{"compound": "Ni3S2", "space_group": "R32", "method": "PBE", "volume per atom [Å³ per atom]": 13.6, "experimental value": "volume 13.50 Å³/atom (diffraction)"}